Ta₃Al₂C in P4₁32 | DFT-LDA (remark: doubtful: it includes the strain energy of another functional's geometry) | formation energy per atom -0.5 eV atom⁻¹
Y₆CuBi₂ in P31m | r2SCAN+rVV10 | DOS within ~0.4 eV of EF 0.694 states/eV per atom | DOS spin polarization near EF 6.73 % | maximum spin magnetic moment on a single atom 0.540 Bohr magnetons
In8P3As5 in R3m, neutral In vacancy (site 3 of 8), 48-atom cell, from the pure elements | r2SCAN+D4 (remark: doubtful: it includes the strain energy of another functional's geometry) | formation energy E_f 4.8 eV
In₄Al₃P₄As₃ in Cm | DFT-LDA | theoretical largest Eg near the Fermi energy 0.604 eV | theoretical energy of the lowest unoccupied state relative to the highest occupied state 0.604 eV
MnTa₂S₆ in C2/m | rVV10 | formation energy per atom -1.0 eV atom⁻¹
Hf₂WAl₃ in R-3m, Sn at the Al position (SnAl), 1 in 12 | r2SCAN meta-GGA | energy of substitution 0.9 eV
Ti₃Ru₃Ni₂Al₂(0 1 0) slab in Amm2, 4.1 Å film | DFT (PBEsol) | DOS within ~0.2 eV of EF 0.695 states/eV per atom
PtSeTe(0 1 0) slab in C2/m, 8.0 Å film | HSE06 hybrid DFT | work function 5.1 eV
SrPt₂CuSi₂(10-10) slab in P-3m1, 7.2 Å film | HSE06 hybrid DFT (remark: doubtful: it includes the strain energy of another functional's geometry) | surface formation energy 1.6 J m⁻²
C₃NH₅Br, atomically thin sheet | sX-LDA | VBM depth below vacuum 7.5 eV
tetragonal Pt₃Al in P4/mbm, Ca at the Pt position (CaPt) (site 3 of 3), 1 in 24 | r2SCAN meta-GGA (remark: doubtful: a label or description may not fit the structure that was computed) | a-axis lattice constant 5.494 Å | lattice constant c 7.972 Å | relative change in volume per atom 1.988 %
Sc₂Mn₂CSi₂ in I4/mmm, neutral C monovacancy (VC), 35-atom cell | r2SCAN+rVV10 (remark: doubtful) | DOS within ~0.4 eV of EF 0.668 states/eV per atom | DOS spin polarization near EF -1.97 % | total magnetization of the cell 15.54 Bohr magnetons | maximum spin magnetic moment on a single atom 2.404 Bohr magnetons
KInW2O8 in P-3m1, neutral H interstitial, 36-atom cell | DD-r2SCANH | theoretical energy of the lowest unoccupied state relative to the highest occupied state 4.578 eV | total magnetization of the cell 1 Bohr magnetons
InSbSTe2 in Pm, sheet, 1 layer | r2SCAN+D3(BJ)-ATM+SOC (remark: doubtful) | E_vac − E_CBM 4.8 eV
Ca5ZnIn4 in P4/mmm, (110) surface, 8.0 Å film | HSE06 hybrid DFT (remark: doubtful: it includes the strain energy of another functional's geometry) | surface formation energy 0.7 J m⁻²
fluorite protactinium dioxide(1 1 0) slab, 3.8 Å film | DFT (PBEsol) | DOS within ~0.2 eV of EF 1.589 states/eV per atom
CuInS2 in Pnma, (100) surface, 6.4 Å film | HSE06 hybrid DFT | theoretical electronic band gap 2.3 eV [experimental value: bulk CuInS2 (I-42d): band gap = 1.5 eV (optical absorption and thermoreflectance)]
MnNiSn in F-43m, (110) surface, 8.2 Å film | HSE06 hybrid DFT | net magnetization 1.5 μ_B/atom
Ba3Ta2O8 in R-3m, Ti substituting for Ta, 1 in 4 | DFT (PBEsol) | total magnetization of the cell 1 Bohr magnetons | maximum spin magnetic moment on a single atom 0.273 Bohr magnetons
ScInS₂(11-20) slab in R-3m, 5.5 Å film | DFT (PBEsol) | E_vac − E_CBM 3.9 eV
ullmannite-type IrBiSe | DFT-LDA | median of the optical transition energies 2.471 eV
Mg₂Cd₃S₄Te in R3m, neutral Mg monovacancy (VMg) (next to 1 S and 3 Te), 40-atom cell | r2SCAN meta-GGA | mean outward relaxation of the nearest neighbours around the defect -0.206 Å | greatest distance moved by any host atom 0.231 Å
InGa₄P₄Sb(1 0 0) slab in Imm2, 6.0 Å film | WC | VBM depth below vacuum 5.2 eV
HgZn₄STe₄ in R3m | Stillinger-Weber (force field) | average volume per atom 27 Å3/atom